DFT results

crystal  symmetry  case  functional  remark  result  experiment
HfZrTi2Ni4Si4  Cm  +2.4% uniaxial strain along [100]  r2SCAN meta-GGA  -  cell parameter a 7.215 Å; b 7.044 Å; cell parameter along the c axis 7.093 Å; ρ 6.782 g/cm3; mean nearest-neighbour distance 2.420 Å; d_min(Zr–first shell) 2.638 Å  -
Fe5CoNi4  Cmmm, no. 65  -  DFT (PBEsol)  -  cell parameter a 3.521 Å; b 17.58 Å; cell parameter along the c axis 3.486 Å; ρ 8.818 g/cm3; mean nearest-neighbour distance 2.468 Å  -
Pb3SnSe4  C2/m, no. 12  pressure: 2 GPa  HSE06 hybrid DFT  -  cell parameter a 14.21 Å; b 4.282 Å; cell parameter along the c axis 7.423 Å; ρ 7.885 g/cm3; mean nearest-neighbour distance 3.006 Å; d_min(Pb–first shell) 3.035 Å  -
Hf5TaVC3  P3m1  at 3 GPa  r2SCAN meta-GGA  -  cell parameter a 3.189 Å; cell parameter along the c axis 17.86 Å; ρ 12.25 g/cm3; mean nearest-neighbour distance 2.324 Å; d_min(C–first shell) 2.157 Å; longest C bond length in the first coordination shell 2.312 Å  -
Mo2IrCo5  Amm2, no. 38  -  r2SCAN meta-GGA  -  cell parameter a 4.169 Å; b 5.190 Å; cell parameter along the c axis 8.896 Å; ρ 11.71 g/cm3; mean nearest-neighbour distance 2.510 Å; d_min(Mo–first shell) 2.480 Å  -
Mn3Pt  Pm-3m  -  DFT (PBEsol)  not the ground state  cell parameter a 3.600 Å; ρ 12.81 g/cm3; mean nearest-neighbour distance 2.545 Å  -
Cs2TaOBr5  I4mm, no. 107  pressure: 3 GPa  HSE06 hybrid DFT  -  cell parameter a 7.146 Å; cell parameter along the c axis 10.58 Å; ρ 5.298 g/cm3; mean nearest-neighbour distance 2.619 Å; d_min(Ta–first shell) 1.735 Å; longest Ta bond length in the first coordination shell 1.735 Å  -
SrAuGe2  Cmcm, no. 63  -  r2SCAN meta-GGA  -  cell parameter a 4.585 Å; b 18.50 Å; cell parameter along the c axis 4.333 Å; ρ 7.770 g/cm3; mean nearest-neighbour distance 2.769 Å  -
C5H8N4O4  Cc  -  r2SCAN+D3(BJ)  -  cell parameter a 15.99 Å; b 4.939 Å; cell parameter along the c axis 10.20 Å; ρ 1.650 g/cm3; mean nearest-neighbour distance 1.114 Å; conventional unit-cell parameter β 109.9 °  a = 16.047, b = 5.028, c = 10.388 Å (single crystal, 100 K, single-crystal X-ray diffraction, on the paper's own axes)
MnSn2  I4/mcm  +1.6% uniaxial strain along [001]  DFT (PBEsol)  -  cell parameter a 6.484 Å; cell parameter along the c axis 5.404 Å; ρ 8.549 g/cm3; mean nearest-neighbour distance 2.749 Å; d_min(Sn–first shell) 2.773 Å; longest Sn bond length in the first coordination shell 3.446 Å  unstrained MnSn2 (tI12, I4/mcm): a = 6.66 Å
C6H6S6  P21/c, no. 14  uniaxial strain ε = +0.8% along [010]  HSE06+D3  -  cell parameter a 8.087 Å; b 6.211 Å; cell parameter along the c axis 10.30 Å; ρ 1.772 g/cm3; mean nearest-neighbour distance 1.311 Å; d_min(C–first shell) 1.084 Å  C6H6S6 (P21/c): a = 8.111, b = 6.146, c = 10.242 Å (293 K, X-ray diffraction, on the paper's own axes)
C3H10Cl2N2O4  P-1  -  rVV10  -  cell parameter a 5.936 Å; b 7.437 Å; cell parameter along the c axis 9.335 Å; ρ 1.724 g/cm3; mean nearest-neighbour distance 1.225 Å  a = 5.983, b = 7.502, c = 9.335 Å (single crystal, 100 K, single-crystal X-ray diffraction, on the paper's own axes)
W2B3  Imm2  +1% biaxial strain in the (100) plane  r2SCAN meta-GGA  -  cell parameter a 3.021 Å; b 3.115 Å; cell parameter along the c axis 10.48 Å; ρ 13.47 g/cm3; mean nearest-neighbour distance 1.994 Å; d_min(W–first shell) 2.262 Å  -
ordered In0.5Ga0.5Sb  R3m, no. 160  -  r2SCAN meta-GGA  -  cell parameter a 4.489 Å; cell parameter along the c axis 88.21 Å; ρ 5.542 g/cm3; mean nearest-neighbour distance 2.717 Å  -
W  -  uniaxial strain ε = -2.25% along [111]  r2SCAN meta-GGA  -  cell parameter a 3.163 Å; ρ 19.31 g/cm3; mean nearest-neighbour distance 2.686 Å; d_min(W–first shell) 2.686 Å; longest W bond length in the first coordination shell 2.757 Å; average Poisson strain 0.641 %  unstrained W (Im-3m): density 19.3 g/cm³ (bulk); unstrained W (bcc, Im-3m): a = 3.165 Å (298 K)
CaNiSi2  P63/mmc  -1% uniaxial strain along [0001]  r2SCAN meta-GGA  -  cell parameter a 3.861 Å; cell parameter along the c axis 10.58 Å; ρ 3.765 g/cm3; mean nearest-neighbour distance 2.490 Å; d_min(Si–first shell) 2.322 Å; longest Si bond length in the first coordination shell 2.581 Å  -
Ir2RhAl4  R-3m, no. 166  -  r2SCAN meta-GGA  -  cell parameter a 4.203 Å; cell parameter along the c axis 20.25 Å; ρ 9.572 g/cm3; mean nearest-neighbour distance 2.518 Å  -
MnAl  P4/mmm, no. 123  FM configuration  DFT (PBEsol)  -  cell parameter a 2.729 Å; cell parameter along the c axis 3.423 Å; ρ 5.336 g/cm3; mean nearest-neighbour distance 2.579 Å  MnAl (τ (L1_0), P4/mmm): density 5.2 g/cm³; MnAl (τ, tetragonally distorted CsCl type, P4/mmm): a = 2.77, c = 3.54 Å
VCrIr6  P4/mmm, no. 123  -  DFT (PBEsol)  -  cell parameter a 5.356 Å; cell parameter along the c axis 3.788 Å; ρ 19.19 g/cm3; mean nearest-neighbour distance 2.674 Å  -
Ag5Li3  P4/mmm, no. 123  +0.5% isotropic strain within the (110) plane  r2SCAN meta-GGA  -  cell parameter a 2.895 Å; cell parameter along the c axis 16.81 Å; ρ 6.600 g/cm3; mean nearest-neighbour distance 2.830 Å; d_min(Ag–first shell) 2.765 Å; longest Ag bond length in the first coordination shell 2.923 Å  -
TiV4W  F-43m, no. 216  -  DFT (PBEsol)  -  cell parameter a 6.951 Å; ρ 8.613 g/cm3; mean nearest-neighbour distance 2.597 Å  -
ordered Ti2Mo0.5W0.5SeTe5  Cm, no. 8  uniaxial strain ε = -1% along [010]  r2SCAN+rVV10  -  cell parameter a 13.93 Å; b 10.80 Å; cell parameter along the c axis 6.305 Å; ρ 6.767 g/cm3; mean nearest-neighbour distance 2.650 Å; d_min(Te–first shell) 2.726 Å  -
MgAs4O8  P-1, no. 2  -  r2SCAN+D3(BJ)  -  cell parameter a 5.695 Å; b 5.911 Å; cell parameter along the c axis 6.772 Å; ρ 4.259 g/cm3; mean nearest-neighbour distance 1.839 Å  -
HfZr2STe5  Cm, no. 8  -0.5% isotropic strain within the (001) plane  r2SCAN+D3(BJ)  -  cell parameter a 14.95 Å; b 3.890 Å; cell parameter along the c axis 9.614 Å; ρ 6.435 g/cm3; mean nearest-neighbour distance 2.768 Å; d_min(Te–first shell) 2.865 Å  -
TaNbO4  Pmn21  at 10 GPa  r2SCAN meta-GGA  -  cell parameter a 2.859 Å; b 9.812 Å; cell parameter along the c axis 4.873 Å; ρ 8.207 g/cm3; mean nearest-neighbour distance 1.974 Å; d_min(Ta–first shell) 1.940 Å  -
Ga2Al6N4Sb3As  Cm, no. 8  -  r2SCAN meta-GGA  -  cell parameter a 12.96 Å; b 8.222 Å; cell parameter along the c axis 6.267 Å; ρ 4.522 g/cm3; mean nearest-neighbour distance 2.139 Å; conventional unit-cell parameter β 118.7 °  -
Ta2NbC3  Cmcm, no. 63  -  r2SCAN meta-GGA  -  cell parameter a 4.466 Å; b 13.46 Å; cell parameter along the c axis 4.466 Å; ρ 12.15 g/cm3; mean nearest-neighbour distance 2.226 Å  -
KPH  P1, no. 1  -  DFT (PBEsol)  -  cell parameter a 4.886 Å; b 5.683 Å; cell parameter along the c axis 5.986 Å; ρ 1.644 g/cm3; mean nearest-neighbour distance 1.855 Å; d_min(K–first shell) 2.636 Å  -
CaAl2SiO6  Cc, no. 9  -  HSE06 hybrid DFT  -  cell parameter a 9.648 Å; b 8.642 Å; cell parameter along the c axis 5.273 Å; ρ 3.429 g/cm3; mean nearest-neighbour distance 1.763 Å; conventional unit-cell parameter β 106.0 °  CaAl2SiO6 (diopside type, C2/c): density 3.435 g/cm³ (298 K, X-ray)
Au2Co2TeO6  C2/m, no. 12  -  r2SCAN meta-GGA  -  cell parameter a 5.347 Å; b 9.278 Å; cell parameter along the c axis 6.336 Å; ρ 8.004 g/cm3; mean nearest-neighbour distance 1.987 Å; conventional unit-cell parameter β 103.9 °  -
FeCo5Al4  P4/mmm  at 20 GPa  DFT (PBEsol)  -  cell parameter a 2.745 Å; cell parameter along the c axis 13.68 Å; ρ 7.384 g/cm3; mean nearest-neighbour distance 2.369 Å; d_min(Al–first shell) 2.375 Å; longest Al bond length in the first coordination shell 2.390 Å  -
Mg2La3YO8  Amm2, no. 38  -  DFT (PBEsol)  -  cell parameter a 5.444 Å; b 5.442 Å; cell parameter along the c axis 12.24 Å; ρ 6.250 g/cm3; mean nearest-neighbour distance 2.087 Å  -